Computed values

Calculations on FeCoBaAs$_2$ [#119] (-1% biaxial strain parallel to (001)) with PBE yield a V/N of 19.6 Å^3/atom. Calculations on Pd$_2$BaSb$_2$ [#123] (-1% biaxial strain parallel to (001)) with PBEsol yield a V/N of 24.4 Å^3/atom. With PBEsol, we obtain for B1 PbS a V/N of 25.7 Å^3/atom. Experimentally, it has a volume of 25.98 Å³/atom (200 K, diffraction). With PBEsol, we obtain for Zn$_4$PbS$_5$ [#160] a V/N of 21.5 Å^3/atom. Calculations on Cd$_4$IrSr [#51] (+3% biaxial strain parallel to (001)) with PET-MAD-S 1.6 (machine-learned potential) yield a V/N of 24.4 Å^3/atom. With PBEsol, we obtain for TaCsS$_3$ [#186] (-2% biaxial strain parallel to (0001)) a V/N of 26.0 Å^3/atom. With Stillinger-Weber (force field), we obtain for Hg7ZnSe3Te5 [R3m] a V/N of 30.8 Å^3/atom. With PBE+D3(BJ), we obtain for In3GaTe4 [P3m1] a V/N of 34.0 Å^3/atom.